DFT results

Formula & Symmetry & System & Method & Remark & Result & observed \\
\hline
TiSiGe & Fdd2 & - & MACE-MPA-0 (machine-learned potential) & - & formation enthalpy -0.5 eV/atom & - \\
W2SeTe3 & C2/m & sheet, 2 layers & rev-vdW-DF2 & - & calculated smallest valence-to-conduction band gap at the same k-point 1.050 eV & - \\
magnesium telluride & P6$_{3}$mc & (10$\bar{1}$0) surface plane, 3.9 Å film & GGA-PBEsol & - & mean nearest-neighbor separation 2.713 Å; film thickness (nucleus to nucleus) 2.695 Å; minimum interatomic distance 2.712 Å & - \\
zirconium(IV) sulfide & P2$_{1}$/c & (010) surface plane, 6.3 Å film & PBE0@PBE & - & valence band maximum below the vacuum level 5.2 eV & ZrS2 (P-3m1): ionisation energy 6.9 eV (single crystal, (001) face, photoemission threshold) \\
inverse Heusler Fe$_{2}$NiSi & - & (110) surface plane, 3.9 Å film & GGA-PBE & doubtful: it includes the strain energy of another functional's geometry & E$_{surf}$ 2.0 J m⁻² & - \\
C & R-3m & sheet, 1 layer & r2SCAN+rVV10 & - & cleavage energy 0.3 J m⁻² & - \\
SnPb3Se4 & Pm-3m & neutral Sn vacancy, 32-atom cell & GGA-PBEsol & - & avg. 1NN radial relaxation around the defect (+ outward, − inward) 0.183 Å; largest displacement of a host atom 0.183 Å & - \\
ZrO2 & P42/nmc & (100) surface, 3.6 Å film & GGA-PBE & - & calculated energy gap 3.5 eV & bulk ZrO2 (tetragonal, P42/nmc): band gap 5.8 eV \\
Sn$_{3}$SeTe$_{2}$ & C2/m & (010) surface plane, 6.6 Å film & LDA & - & E$_{surf}$ 0.6 J m⁻² & - \\
InAl$_{2}$P$_{3}$ & P3m1 & (11$\bar{2}$0) surface plane, 6.0 Å film & PBE0@PBE & - & valence band maximum below the vacuum level 6.4 eV & - \\
antifluorite K2Se & Fm-3m & - & GGA-PBEsol & - & isotropic shear modulus μ (Hill approximation) 8.83 GPa; modulus of elasticity (Hill average) 22.68 GPa; elastic stiffness c11 31.02 GPa; elastic stiffness c12 10.83 GPa; elastic stiffness c44 8.10 GPa & - \\
cubic cadmium(II) sulfide & F$\bar{4}$3m & (110) surface plane, 8.2 Å film & GGA-PBEsol & - & valence band maximum below the vacuum level 6.0 eV & CdS (phase not stated): ionisation energy 6.7 eV (single crystal, (110) face, 1x1 surface) \\